Q: What does PET-OMAD-S (machine-learned potential) give for cubic ZnSe?
A: The E_f is -0.67 eV atom⁻¹.
Measurements on ZnSe (F-43m) find a formation enthalpy of -170.3 kJ/mol.

Task: estimate the AM05 result for AgTlGeCl6 (P312).
Answer: E_f -0.72 eV atom⁻¹

Q: What does PET-MAD-S 1.6 (machine-learned potential) give for Fr2AgBiBr2Cl4 (I4/mmm)?
A: The E_f is -1.52 eV atom⁻¹.

Q: What does TPSS give for CsHS3 (P21)?
A: The E_f is -0.48 eV atom⁻¹.

Q: What does PET-MAD-S 1.6+D3(BJ) (machine-learned potential) give for Cs2Pt (Fm-3m)?
A: The E_f is -0.07 eV atom⁻¹.

Task: estimate the HSE06 result for Ba2IrCu (R3m).
Answer: E_f -0.15 eV atom⁻¹

Q: What does r2SCAN give for Hf2Zr2CN3 (Cmmm)?
A: The E_f is -1.76 eV atom⁻¹.

Q: What does PBEsol give for RbAgF2 (R-3m)?
A: The E_f is -1.75 eV atom⁻¹.

Task: estimate the PBEsol result for CaZnPtGe2 (I-4m2).
Answer: E_f -0.59 eV atom⁻¹

Q: What does RPA@r²SCAN give for RhPt3 (P4/mmm)?
A: The E_f is -0.01 eV atom⁻¹.

Q: What does PBEsol give for PtSi2 (Pnnm)?
A: The E_f is -0.50 eV atom⁻¹.

Q: What does r2SCAN give for SrPtP (P-6m2)?
A: The E_f is -1.25 eV atom⁻¹.

Q: What does PET-OMat-S (machine-learned potential) give for YSc2Pd3 (P4/mmm)?
A: The E_f is -0.88 eV atom⁻¹.

Task: estimate the LDA result for AlGa2PAs2 (I-4m2) (remark: doubtful: it includes the strain energy of another functional's geometry).
Answer: E_f -0.38 eV atom⁻¹

Q: What does r2SCAN give for Nb3Mo3Al2C4 (P3m1)?
A: The E_f is -0.31 eV atom⁻¹.

Q: What does PBEsol give for Mg3Ge2CN6 (C2/m) (remark: doubtful: it relaxed to a cell whose proportions differ from the given one's by over 8%)?
A: The E_f is -0.21 eV atom⁻¹.

Task: estimate the SevenNet-0 (machine-learned potential) result for Ca2HgO3 (R-3m).
Answer: E_f -2.16 eV atom⁻¹

Q: What does OFR2 give for Ti3HfC3N (Amm2) (remark: doubtful: it includes the strain energy of another functional's geometry)?
A: The E_f is -1.29 eV atom⁻¹.

Q: What does optPBE-vdW give for CaAuSi (Pmma) (remark: doubtful: it includes the strain energy of another functional's geometry)?
A: The E_f is -0.61 eV atom⁻¹.

Q: What does PET-MAD-S 1.6+D3(BJ) (machine-learned potential) give for SbSCl (P3m1)?
A: The E_f is -0.63 eV atom⁻¹.

Q: What does PBEsol give for YRh2B2 (Fddd)?
A: The E_f is -0.70 eV atom⁻¹.

Q: What does MS0 give for Fr2SbIBr4 (I4mm)?
A: The E_f is -1.32 eV atom⁻¹.

Q: What does BEEF-vdW give for Nb3CN2 (Ima2) (remark: doubtful: it includes the strain energy of another functional's geometry)?
A: The E_f is -0.83 eV atom⁻¹.

Task: estimate the LDA result for BP (P-6m2).
Answer: E_f 0.82 eV atom⁻¹
Measurements on BP (F-43m) find a formation enthalpy of -115.5 kJ/mol (298 K, fluorine combustion calorimetry).